First-principles data

We ran GGA-PBE on Zr2CN in R-3m and found that its density of electronic states g(E) within roughly 0.4 eV on either side of the Fermi level is 0.253 states/eV per atom.
We ran r²SCAN on a thin (100)-oriented layer of CoCu4 (about 7 Å thick ({211} on the underlying cubic axes)) and found that its net magnetization is 0.38 μB per atom.
We ran HSE on TiCl4 in P2/c, #13 and found that its theoretical electronic band gap is 3.62 eV.
When the (100) facet of MgGaN in P4/nmm, #129 (6.3 Å film) is calculated with GGA-PBEsol, the mean NN distance is 1.914 Å, the vertical distance between the film's topmost and bottommost nuclei is 5.276 Å and the shortest interatomic distance d_min is 1.806 Å.
We ran GGA-PBEsol on the (0001) facet of Rh2S3 in R-3c, #167 (7.9 Å film) (remark: doubtful: it includes the strain energy of another functional's geometry) and found that its specific surface energy is 1.22 J m⁻².
We ran AM05 on Ge2Sc2S5 in P-3m1 (remark: doubtful: it includes the strain energy of another functional's geometry) and found that its E_f is -1.14 eV/atom.
We ran GGA-PBE on the neutral point defect V_{Si} (site 1 of 5) in SnSi5C6 in Cm, #8 (36-atom cell, from the pure elements) (remark: doubtful: it includes the strain energy of another functional's geometry) and found that its defect formation enthalpy ΔH_f is 6.64 eV.
When Al2SeS in R3m, #160 is calculated with PBE+D3(BJ), the a-axis length is 3.636 Å and the lattice parameter c is 23.98 Å.
When the (110) surface of tetragonal zircon BiVO4 in I41/amd (10.5 Å film) is calculated with PBE+U, the ionization potential is 7.48 eV.
When NaLi3Sb2Nb2O12 in R3, #146 is calculated with GGA-PBE (remark: doubtful: the cell and its end members may not have kept one structure), the formation energy referenced to the R3 phases of Li2SbNbO6 and Na2SbNbO6 is 17.52 meV atom⁻¹.
We ran HSE on a sheet of δ-GaSe in P63mc (1 layer) and found that its theoretical electronic band gap is 2.95 eV. Experimentally, GaSe (P63mc) has a band gap of 3.5 eV (film, 1 layer, 77 K, scanning tunnelling spectroscopy).
When the point defect Bi_{Pb} (site 1 of 5) in Pb5S3SeTe in R3m, #160 (1 in 20) is calculated with r²SCAN (remark: doubtful: it includes the strain energy of another functional's geometry), the substitution energy E_sub is 1.26 eV.